Computed values

1. C1 Ge6 Sn1 (P3m1): DFT-r2SCAN near-Fermi-level density of states (DOS, window half-width ≈ 0.2 eV) 0.158 states/eV per atom
2. Mn2 O6 Y1 (P3̄1m): DFT-PBEsol near-Fermi-level density of states (DOS, window half-width ≈ 0.2 eV) 0.542 states/eV per atom, spin polarisation in the vicinity of the Fermi level 100 %, modulus of rigidity (Hill average) 67.61 GPa, modulus of elasticity (Hill average) 179.5 GPa, elastic constant C11 305.2 GPa, elastic constant C12 147.6 GPa
3. Nb1 S1 (P6̄m2): DFT-PBEsol near-Fermi-level density of states (DOS, window half-width ≈ 0.2 eV) 0.603 states/eV per atom, mean Fermi velocity ⟨vF⟩ 5.788 10⁵ m/s
4. YTaAs (I4/mmm): DFT (LDA) near-Fermi-level density of states (DOS, window half-width ≈ 0.2 eV) 0.657 states/eV per atom
5. As2 Au2 Sr1 (I4/mmm), fixed SrPd₂As₂ cell: DFT-r2SCAN near-Fermi-level density of states (DOS, window half-width ≈ 0.2 eV) 0.346 states/eV per atom
6. Co2 Cu3 Ti3 (P6̄2m): DFT (LDA) near-Fermi-level density of states (DOS, window half-width ≈ 0.2 eV) 0.660 states/eV per atom
7. Ir1 Mo1 V2 (P4/mmm): WC near-Fermi-level density of states (DOS, window half-width ≈ 0.2 eV) 1.112 states/eV per atom, mean Fermi velocity ⟨vF⟩ 3.080 10⁵ m/s
8. Ga1 La2 Pt1 (P4/mmm): DFT-HSE06 (remark: doubtful) near-Fermi-level density of states (DOS, window half-width ≈ 0.2 eV) 0.530 states/eV per atom
9. Pt2 S1 Se5 Ta1 (P3m1), at 2 GPa: rVV10 near-Fermi-level density of states (DOS, window half-width ≈ 0.2 eV) 0.325 states/eV per atom
10. VCr (Pm-3m): DFT (LDA) near-Fermi-level density of states (DOS, window half-width ≈ 0.2 eV) 0.814 states/eV per atom, mean Fermi velocity ⟨vF⟩ 5.286 10⁵ m/s, modulus of rigidity (Hill average) 65.37 GPa, modulus of elasticity (Hill average) 180.8 GPa, elastic constant C11 445.2 GPa, elastic constant C12 162.0 GPa
11. Ga6 Hf1 Y1 (P4/mmm): MS2 (remark: doubtful) near-Fermi-level density of states (DOS, window half-width ≈ 0.2 eV) 0.261 states/eV per atom
12. Y2NiZnSi2 (Pmm2): r2SCAN+rVV10 near-Fermi-level density of states (DOS, window half-width ≈ 0.2 eV) 0.531 states/eV per atom
13. C4 Si1 Ti1 W2 (P3m1), (0001) biaxial strain, ε = +2%: r2SCAN+rVV10 near-Fermi-level density of states (DOS, window half-width ≈ 0.2 eV) 0.479 states/eV per atom
14. Heusler ZrRu₂Sn: r2SCAN+SOC near-Fermi-level density of states (DOS, window half-width ≈ 0.2 eV) 0.093 states/eV per atom
15. PtNi (R-3m): DFT-PBEsol near-Fermi-level density of states (DOS, window half-width ≈ 0.2 eV) 1.477 states/eV per atom, mean Fermi velocity ⟨vF⟩ 3.334 10⁵ m/s, spin polarisation in the vicinity of the Fermi level -63.34 %, highest spin moment of any atom 0.766 μ_B; vs measured: Ni0.5Pt0.5 (alloy, Fm-3m): ordered moment = 0.28 μB (for Ni, magnetic diffuse neutron scattering)
16. Co3Si (Pm-3m): DFT-PBEsol near-Fermi-level density of states (DOS, window half-width ≈ 0.2 eV) 1.384 states/eV per atom, mean Fermi velocity ⟨vF⟩ 1.896 10⁵ m/s, spin polarisation in the vicinity of the Fermi level -35.46 %, highest spin moment of any atom 0.379 μ_B
17. Mg1 Mo2 Si2 (P4/mbm): SOGGA near-Fermi-level density of states (DOS, window half-width ≈ 0.2 eV) 0.229 states/eV per atom
18. Ag1 Mn1 Se2 (I4̄2d): DFT (LDA) (remark: not the ground state) near-Fermi-level density of states (DOS, window half-width ≈ 0.2 eV) 0.669 states/eV per atom, highest spin moment of any atom 2.840 μ_B
19. Co1 Ni2 Pd1 (R3̄m): r2SCAN+rVV10 near-Fermi-level density of states (DOS, window half-width ≈ 0.2 eV) 1.032 states/eV per atom, mean Fermi velocity ⟨vF⟩ 3.556 10⁵ m/s, spin polarisation in the vicinity of the Fermi level -69.65 %, highest spin moment of any atom 2.037 μ_B
20. L12 Mn3Ge (Pm-3m), -1% biaxial strain in the (001) plane: HSEsol near-Fermi-level density of states (DOS, window half-width ≈ 0.2 eV) 0.611 states/eV per atom, spin polarisation in the vicinity of the Fermi level -59.20 %, highest spin moment of any atom 4.238 μ_B; vs measured: unstrained Mn3Ge (Pm-3m): ordered moment = 0.87 μB (powder, for Mn, saturation magnetisation per Mn)
21. Pt1 Sr2 Zn3 (R3̄m): r2SCAN+SOC near-Fermi-level density of states (DOS, window half-width ≈ 0.2 eV) 0.566 states/eV per atom
22. Nb5 Sn2 V1 (P4̄m2): TM near-Fermi-level density of states (DOS, window half-width ≈ 0.2 eV) 1.491 states/eV per atom
23. Ag4 Sc1 Zr3 (I4mm): rev-vdW-DF2 near-Fermi-level density of states (DOS, window half-width ≈ 0.2 eV) 0.628 states/eV per atom
24. Al3 Co1 Ni1 Ru1 (P4mm), (110) biaxial strain, ε = -2%: DFT-PBEsol near-Fermi-level density of states (DOS, window half-width ≈ 0.2 eV) 0.393 states/eV per atom, E_strain 13.38 meV/atom, mean in-plane stress (negative in compression) -9.245 GPa
25. Ga1 In1 Sb2 (R3m): DFT (LDA) near-Fermi-level density of states (DOS, window half-width ≈ 0.2 eV) 0.043 states/eV per atom
26. Ag1 Ga1 Ti6 (P6̄m2): DFT-r2SCAN (remark: doubtful: the average over energy may be far from the value at the Fermi level itself, and can even change the other way) near-Fermi-level density of states (DOS, window half-width ≈ 0.2 eV) 1.434 states/eV per atom
27. Rh1 Si1 (P2₁/c): DFT-HSE06 near-Fermi-level density of states (DOS, window half-width ≈ 0.2 eV) 0.040 states/eV per atom
28. Pd3 Pt4 Si1 (I4/mmm), shear strain of +3.38% between the [110] and [001] directions: DFT-HSE06 near-Fermi-level density of states (DOS, window half-width ≈ 0.2 eV) 0.718 states/eV per atom, E_strain 3.714 meV/atom, σ_shear 2.381 GPa
29. Pt1 Te1 (R3̄m), (0001) biaxial strain, ε = -0.8%: HSE06+D3(BJ) near-Fermi-level density of states (DOS, window half-width ≈ 0.2 eV) 0.370 states/eV per atom, mean Fermi velocity ⟨vF⟩ 10.15 10⁵ m/s, E_strain 1.390 meV/atom, mean in-plane stress (negative in compression) -1.340 GPa
30. Al3 Co2 Nb3 (P6̄2m): DFT-r2SCAN near-Fermi-level density of states (DOS, window half-width ≈ 0.2 eV) 0.352 states/eV per atom, spin polarisation in the vicinity of the Fermi level -5.41 %, highest spin moment of any atom 1.106 μ_B
31. Pd2 Ti1 Zn1 (I4/mmm): DFT-PBEsol near-Fermi-level density of states (DOS, window half-width ≈ 0.2 eV) 0.685 states/eV per atom, mean Fermi velocity ⟨vF⟩ 1.766 10⁵ m/s, modulus of rigidity (Hill average) 65.10 GPa, modulus of elasticity (Hill average) 174.2 GPa, elastic constant C11 217.2 GPa, elastic constant C12 168.8 GPa
32. C1 N2 Ti1 W2 (P3m1): DFT-r2SCAN (remark: doubtful: the cells may be in different spin or electronic states, so their differences needn't come from the stated change) near-Fermi-level density of states (DOS, window half-width ≈ 0.2 eV) 0.360 states/eV per atom